Pd3Ni [C2/c]; PET-OMat-S (machine-learned potential); mean atomic volume 14.3 Å^3/atom
GeSi2N4 [P21/m, #11], (001) in-plane biaxial strain of +1%; vdW-DF; directional harmonic mean hole mass ⟨1/mh*⟩⁻¹ 1.101 m_0
2H-gallium monoarsenide, (0001) in-plane biaxial strain of +1.5%; RPBE (remark: without LO-TO splitting); maximum zone-center phonon frequency (no LO-TO splitting) 235 cm-1 [experiment: GaAs (P63mc): highest zone-centre phonon 267 cm⁻¹ (nanostructure, Raman scattering at room temperature)]
CsCd4P3 [R-3m, #166]; PET-OMat-S (machine-learned potential); formation enthalpy -0.19 eV per atom
ordered Si0.125Ge0.875 [Cm, #8], under 2 GPa; PBE+rVV10L; electronic density of states near the Fermi level (within about 0.2 eV) 0.025 states/eV per atom
Ag4AsF [R-3m, #166], with the lattice vectors of Na4AsF; GGA-PBE; electronic density of states near the Fermi level (within about 0.2 eV) 0.192 states/eV per atom
FeB-type titanium monosilicide [Pnma, #62], (100) in-plane biaxial strain of +1.2%; PET-OMAD-S (machine-learned potential); strain energy per atom 3.791 meV/atom; ⟨σ∥⟩ (tension positive) 3.399 GPa
Sb2Te3 (diantimony tritelluride), isolated sheet, strained -0.5% along both in-plane axes; LDA; wavenumber of the lowest-lying optical phonon at the Brillouin zone centre (negative if imaginary) 49.11 cm-1
TiVSiGe [Pm, #6], (010) in-plane biaxial strain of +0.8%; GGA-PBEsol; computed bandgap energy 0.00 eV
SrPbZr2O6 [Pmm2, #25], (010) in-plane biaxial strain of -1.6%; GGA-PBEsol (remark: doubtful); electron band mass 1.22 m_0
Sc2CuGeN4 [P-6m2, #187], with the lattice vectors of Sc2CuSiN4; GGA-PBE; computed bandgap energy 0.00 eV
SiGe [Cm], -3% uniaxial strain along [100]; Tersoff (force field); mean atomic volume 23.2 Å^3/atom